First-principles data

OFR2 gives Fe3N (space group P6322) a near-Fermi-level density of states (DOS, window half-width ≈ 0.2 eV) of 0.700 states/eV per atom, a spin polarization P close to the Fermi level of -45.01 % and a maximum local spin moment of 2.082 μ_B. In the lab, Fe3N (P6322) shows an ordered moment of 2 μB (powder, for Fe, SQUID magnetometry).
HSE06 predicts that LN-type ZnSnO₃ (+2% biaxial strain in the (11-20) plane) has a computed bandgap of 2.9 eV. Measurements on unstrained ZnSnO3 (R3c) find a band gap of 3.4 eV.
LDA gives SnSiC₃ (space group R3̄m) (remark: doubtful: it includes the strain energy of another functional's geometry) an enthalpy of formation of 0.8 eV atom⁻¹.
r2SCAN gives ZnAl₂SnSb₄ (space group I4̄2m) an enthalpy of formation of -0.2 eV atom⁻¹.
PET-OMAD-S (machine-learned potential) predicts that NbTaRuC (space group P6̄m2) (remark: without LO-TO splitting) has an ω_max(Γ) of 675 1/cm.
optB88-vdW gives BaPdGe3 (space group I4mm) a near-Fermi-level density of states (DOS, window half-width ≈ 0.2 eV) of 0.411 states/eV per atom.
PET-OMat-S (machine-learned potential) gives Te (space group P3₁21) a lowest optical-branch frequency at the BZ center (negative for an imaginary mode) of 77.98 1/cm.
HSE06 predicts that Pd5CdAs (space group P4/mmm) (on the lattice of Pd5InAs) has a computed bandgap of 0.0 eV.
PET-OMat-S (machine-learned potential) predicts that Zr3MoCu2 (space group P4/mmm) has an elastic tensor component C44 of 31.55 GPa, a Poisson's ratio (Voigt–Reuss–Hill average) of 0.371, a longitudinal wave velocity of the polycrystalline aggregate of 4.603 km/s, a polycrystalline transverse sound velocity of 2.086 km/s and a Debye temperature (elastic) of 267.6 K.
HSE06 gives Ti₃MoSi₂ (space group Fmm2) (+2% uniaxial strain along [010], other dimensions held) (remark: without LO-TO splitting) an ω_max(Γ) of 464 1/cm.
WC predicts that Pb2SnS2Te (space group P-3m1) (+1.2% uniaxial strain along [0001]) has an E_strain of 0.556 meV/atom and a longitudinal stress in uniaxial tension (+) or compression (−) of 0.568 GPa.
r2SCAN gives KLaSeTe (space group R3m) (remark: without LO-TO splitting) an ω_max(Γ) of 159 1/cm.
r2SCAN predicts that Ga5N2P3 (space group R3m) has a V/N of 17 Å^3/atom.
PET-OMAD-S (machine-learned potential) predicts that SrPtBi2 (space group Cmmm) has an enthalpy of formation of -0.6 eV atom⁻¹.
HSE06 predicts that MgGeSbAsO₈ (space group Cm) has a D_calc of 4.861 g cm⁻³, a mean nearest-neighbor separation of 1.785 Å, a unit-cell parameter a of 8.160 Å, a b-axis length of 5.495 Å, a c lattice constant of 6.429 Å and a lattice angle β of the conventional cell of 91.93 degrees.
r2SCAN gives Ta₃W₂Cu (space group P4/mmm) a V/N of 16 Å^3/atom.